Computed values

CaMg5P4 in P-3m1, trigonal by DFT (r2SCAN) => hole mass (harmonic mean over directions) 0.361 m_e
NiCu3 in C2/m, monoclinic, neutral V_Cu (site 1 of 3), 32 atoms/cell by r2SCAN+rVV10 (remark: doubtful: the average over energy may be far from the value at the Fermi level itself, and can even change the other way) => density of states within about 0.4 eV of the Fermi level 0.561 states/eV per atom
α′-Ag3In in Pm-3m, cubic by DFT (PBEsol) => density of states within about 0.4 eV of the Fermi level 0.291 states/eV per atom
TiAuAl in P-6m2, hexagonal, (11-20) surface plane, 6.5 Å thick by PET-OMat-S (machine-learned potential) => surface energy 1.51 J/m²
La2Ni2GeAs in P-6m2, hexagonal, In_Ge, 1 out of 4 by PET-OMat-S (machine-learned potential) => substitution energy 1.30 eV
Cs3H2F in Immm by SCAN+rVV10 => calculated band gap 3.08 eV
hexagonal YSi2, Ag_Y, 1 out of 8 by r2SCAN+SOC => density of states within about 0.4 eV of the Fermi level 0.458 states/eV per atom
K2MgC2O6 in R-3m, Ga substituting for Mg, 1 in 4 by hybrid DFT (HSE06) => calculated widest gap near the Fermi level 2.442 eV, calculated gap between filled and empty levels 1.353 eV, net spin moment of the cell 1 μB, largest spin moment on one atom 0.385 μB
BeZnSnGeP4 in I-4, tetragonal by hybrid DFT (HSE06) => calculated band gap 1.73 eV
TaGeTe4, Bi substituting for Ge in a sheet, 1 in 6 by DFT (PBEsol) => density of states within about 0.4 eV of the Fermi level 0.337 states/eV per atom
UCo in I213 by DFT (r2SCAN) => volume 15.3 Å³ per atom [lab value: volume 16.05 Å³/atom (diffraction)]
ordered Zr2.5Ti0.5Zn2 in P4/mmm, tetragonal, neutral V_Zn (site 1 of 2), 40-atom cell, chemical potentials of the pure elements by vdW-DF (remark: doubtful: it includes the strain energy of another functional's geometry) => defect formation energy 1.30 eV
Mg2Cd2SeTe3 in Amm2, orthorhombic by PBEsol+D3(BJ) (remark: doubtful: it includes the strain energy of another functional's geometry) => energy of formation -0.56 eV per atom
Ba2PbB6O12 in R-3, neutral B vacancy, 42-atom cell, from the pure elements by DFT (PBEsol) => defect formation energy 8.75 eV
SnSi2Ge3 in P21, monoclinic, Nb_Sn, 1 out of 4 by MS-PBEl => net spin moment of the cell 1 μB, largest spin moment on one atom 0.718 μB
Mo2CrIr5 in Amm2, orthorhombic, neutral V_Mo (next to 2 Cr, 8 Ir and 2 Mo), 32 atoms/cell by hybrid DFT (HSE06) => density of states within about 0.4 eV of the Fermi level 0.533 states/eV per atom